[r²SCAN] Ge3Si4C3 (Cm, No. 8), under 4 GPa (remark: doubtful: the k-mesh, or the interpolation on it, may be too coarse): density of states within about 0.2 eV of the Fermi level = 0.085 states/eV per atom
[rev-vdW-DF2] In4Ga2Se5S (P3m1, No. 156), uniaxial [1-100] strain of +1.2%: energy relative to the unstrained cell = 0.728 meV/atom, uniaxial stress, positive in tension = 0.713 GPa
[WC] SrRhAs (P213, No. 198): volume = 23 Å³ per atom
[SevenNet-0 (machine-learned potential)] MgZrCoIn (F-43m, No. 216): lowest optical phonon at the zone centre (negative if imaginary) = 88.06 cm⁻¹
[rev-vdW-DF2] CuPbOS (P4/nmm, No. 129): volume = 21 Å³ per atom
[r²SCAN] Ca2MgRhO6 (R-3, No. 148): largest spin moment on one atom = 1.476 μB
[TM] ordered CdSe0.25Te0.75 (P3m1, No. 156): formation energy = -0.4 eV per atom
[MACE-MPA-0 (machine-learned potential)] Ag2CdSiSe2Te2 (C2, No. 5): bulk modulus = 40 GPa
[GGA-PBEsol] UAsS (P4/nmm, No. 129): elastic constant C13 = 42.20 GPa, elastic constant C33 = 206.1 GPa, elastic constant C44 = 67.85 GPa, largest spin moment on one atom = 1.855 μB, Poisson's ratio (Hill average) = 0.256, longitudinal speed of sound in a polycrystal = 4.438 km/s [experimental value: ordered moment = 1.14 μB (for U, neutron diffraction)]
[PET-OMat-S (machine-learned potential)] CrS (P63/mmc, No. 194) (remark: not the ground state): volume = 15 Å³ per atom [experimental value: volume = 14.81 Å³/atom (diffraction)]
[RPA@PBEsol] MoSi2 (P4/mmm, No. 123) (remark: doubtful: it includes the strain energy of another functional's geometry): formation energy = 0.0 eV per atom [experimental value: MoSi2 (I4/mmm): formation enthalpy = -132 kJ/mol, or -0.455 eV/atom (298 K, Knudsen effusion)]
[rSCAN] ZrVF6 (I4/mmm, No. 139): largest spin moment on one atom = 2.642 μB
[r2SCAN+D3(BJ)-ATM] ilmenite CdSnO3 (R-3, No. 148), uniaxial [1-100] strain of +2.4% (remark: doubtful): hole mass (harmonic mean over directions) = 3.157 m_e
[GGA-PBEsol] Ga5AlB2N8 (P3m1, No. 156), under 6 GPa: calculated smallest direct gap = 2.715 eV
[MACE-MPA-0 (machine-learned potential)] Mn3Cr3Ge2 (R32, No. 155): shear modulus (Hill average) = 89.15 GPa, Young's modulus (Hill average) = 215.9 GPa, elastic constant C11 = 236.4 GPa, elastic constant C12 = 64.88 GPa, elastic constant C13 = 69.99 GPa, elastic constant C33 = 236.7 GPa
[GGA-PBEsol] SnV2O6 (C2/c, No. 15): formation energy = -2.1 eV per atom
[HSE] Ti2Si (I4/mcm): volume = 15 Å³ per atom
[HISS+SOC] Rh2AgGe (Pm-3m, No. 221): calculated band gap = 0.0 eV
[r²SCAN] θ-Al2Cu, uniaxial [100] strain of -0.75%: lattice constant c = 4.823 Å, density = 4.531 g/cm³, mean distance to the nearest neighbour = 2.503 Å, shortest distance from Cu to its first shell of neighbours = 2.411 Å, longest distance from Cu to its first shell of neighbours = 2.551 Å, mean transverse strain = 0.223 % [experimental value: unstrained Al2Cu (θ, I4/mcm): density = 4.36 g/cm³; unstrained Al2Cu (Al2Cu type (tI12), I4/mcm): a = 6.063, c = 4.872 Å]
[r²SCAN] Lu3O (P6322, No. 182): density of states within about 0.2 eV of the Fermi level = 0.996 states/eV per atom, shear modulus (Hill average) = 48.14 GPa, Young's modulus (Hill average) = 119.7 GPa, elastic constant C11 = 140.6 GPa, elastic constant C12 = 55.28 GPa, elastic constant C13 = 40.39 GPa
[GGA-PBEsol] MgGeAs2 (P-4m2): density = 4.159 g/cm³, mean distance to the nearest neighbour = 2.498 Å, lattice constant a = 4.021 Å, lattice constant c = 6.096 Å, mean distance from the Mg site to its 4 nearest neighbours = 2.575 Å
[r²SCAN] Li4UO5 (I4/m, No. 87), (001) biaxial strain, ε∥ = +2.25%, ε⊥ = 0 (remark: without LO-TO splitting): highest zone-center phonon frequency = 706 cm⁻¹
[HSE] Nb2WCo5 (Imm2, No. 44), same cell size and shape as Nb2WMo5: calculated band gap = 0.0 eV
[HSE] Ba2Sr2SiGeS8 (Pm, No. 6): formation energy = -1.7 eV per atom
[r²SCAN] Ga2S3 (Cm, No. 8): mean electron effective mass = 0.35 electron masses
[SevenNet-0 (machine-learned potential)] NiZnCl6 (R-3, No. 148): bulk modulus = 24 GPa
[MACE-MPA-0 (machine-learned potential)] Ta5Au3 (P4/mmm, No. 123): volume = 18 Å³ per atom
[GGA-PBEsol] ZnV2O4 (I41/amd), +1% biaxial strain in the (001) plane: density of states within about 0.4 eV of the Fermi level = 0.642 states/eV per atom, largest spin moment on one atom = 1.532 μB, energy relative to the unstrained cell = 1.496 meV/atom, mean in-plane stress, positive in tension = 2.438 GPa [experimental value: unstrained ZnV2O4 (I41/amd): ordered moment = 0.65 μB (for V, 1.8 K, neutron powder diffraction)]
[GGA-PBEsol] Pd5Bi (Cmme, No. 67): volume = 16 Å³ per atom
[GGA-PBEsol] Cd3HgS2Te2 (R3m, No. 160): volume = 29 Å³ per atom
[r²SCAN] 9R-ZnS (R3m): volume = 20 Å³ per atom [experimental value: ZnS (10-layer polytype, P63mc): volume = 19.76 Å³/atom (diffraction)]
[WC] YNiIn (P-62m, No. 189), (10-10) biaxial strain, ε∥ = +3%, ε⊥ = 0: density of states within about 0.2 eV of the Fermi level = 0.848 states/eV per atom